First-principles data

| Formula | Symmetry | Case | Method | Remark | Result | experiment |
|---|---|---|---|---|---|---|
| GdY3Te4I4 | Cmm2 | - | DFT-r2SCAN | - | volume 40.5 Å³ per atom | - |
| Ag2Se(210) slab | Pnma | - | r²SCAN+rVV10 | - | surface energy 0.62 J/m² | - |
| La3Al5O12 garnet | - | - | DFT-HSE06 | - | volume 11.9 Å³ per atom | - |
| BiInO2(10-11) slab | P63/mmc | - | DFT-r2SCAN | - | work function 4.51 eV | - |
| Cu7S4(010) slab | Pnma | - | DFT-r2SCAN | - | surface energy 0.41 J/m² | - |
| Mo3Co3C | Fd-3m | - | DFT-r2SCAN | - | net moment 0.83 μB per atom | - |
| NaSmCoWO6 | P21 | U: 5, valence: 3 | r²SCAN+U, with Sm³⁺ and U = 5 eV | - | position of the highest filled 4f level by r2SCAN+U -4.5 eV; position of the lowest empty 4f level by r2SCAN+U 1.5 eV | - |
| Cs4LaSc3P8S28 | C2 | - | HSEsol | - | computed band gap 3.15 eV | - |
| Cd2SnSiP4 | I-4 | - | a search for surface states (r²SCAN) | may differ on a face or cut of like energy | computed reach of empty surface states into the gap 0.48 eV; computed reach of filled surface states into the gap 0.00 eV; computed part of the gap that surface states fill 0.48 eV | - |
| PbZr2O2 | I4/mmm | S interstitial (S_i) | DFT-PBEsol | - | binding energy of one added S atom -0.01 eV; volume that one added S atom takes up 24.6 Å³; change of the cell's net moment with one S atom added 0.00 μB | - |
| Ta2Te3 | C2/m | - | r²SCAN+D4 | - | volume 26.8 Å³ per atom | volume = 25.83 Å³/atom (diffraction) |
| ThPt2Ge2(101) slab | P4/nmm | - | DFT-r2SCAN | - | surface energy 1.35 J/m² | - |